Computed values

When Ga3AgCa2 (Cm) is calculated with r2SCAN meta-GGA, the computed band gap is 0.00 eV.

We ran HSE06 hybrid DFT on MnCsH3 (R-3m) and found that its computed band gap is 2.03 eV.

When Hf3Pb4TeO13 (R3m) is calculated with HSE06 hybrid DFT, the computed band gap is 2.51 eV.

When ZnInAlSe4 (I-4) is calculated with HSE06 hybrid DFT, the computed band gap is 2.43 eV.

When Zn7BaO8 (P3m1) is calculated with HSE06 hybrid DFT, the computed band gap is 2.51 eV.

When baddeleyite-type niobium oxynitride is calculated with HSE06 hybrid DFT, the computed band gap is 2.68 eV. In the lab, NbON (P21/c) shows a band gap of 2.1 eV (film).

When Sn4Nd2Sr3 (P2_1/c) is calculated with HSE06 hybrid DFT (remark: 4f levels left out), the computed band gap is 0.44 eV.

We ran HSE06 hybrid DFT on Y2SiCl2 (R-3m) and found that its computed band gap is 0.36 eV.

We ran HSE06 hybrid DFT on Nb2BaRb2O7 (Fmm2) and found that its computed band gap is 3.30 eV.

We ran HSE06 hybrid DFT on BaSbO2Br (Cmcm) and found that its computed band gap is 3.86 eV.

We ran HSE06 hybrid DFT on AlZn2CuSe4 (I-42m) and found that its computed band gap is 2.24 eV.

We ran DD-r²SCANH with spin-orbit coupling on ordered Mg0.5Hg0.25Cd0.25Te (I-42m) and found that its computed band gap is 1.92 eV.